We ran r2SCAN on Rb2MgAlGe2 [Pmma] and found that its volume is 33 Å³ per atom.
We ran r²SCAN+U on NiN2O6 [P2_1/c, #14] and found that its volume is 11 Å³ per atom. Experiment gives NiN2O6 (Pa-3) a volume of 10.85 Å³/atom (diffraction).
When Sr4SiTeSe [Cc] is calculated with r²SCAN+rVV10, the volume is 32 Å³ per atom.
We ran r2SCAN on AuHf2B3 [P-3m1, #164] and found that its volume is 12 Å³ per atom.
We ran r²SCANh on ReZn16P7N24 [Cm, #8] and found that its volume is 11 Å³ per atom.
When WNd2O6 [I4_1/acd, #142] is calculated with r2SCAN, the volume is 14 Å³ per atom. As measured, WNd2O6 (C2/c) has a volume of 13.86 Å³/atom (diffraction).
When TiO2 [Pm-3m, #221] is calculated with r²SCAN+rVV10, the volume is 13 Å³ per atom. Experiment gives TiO2 (P42/mnm) a volume of 10.40 Å³/atom (diffraction).
We ran r2SCAN on CuYCa2S4 [Pnma, #62] and found that its volume is 22 Å³ per atom.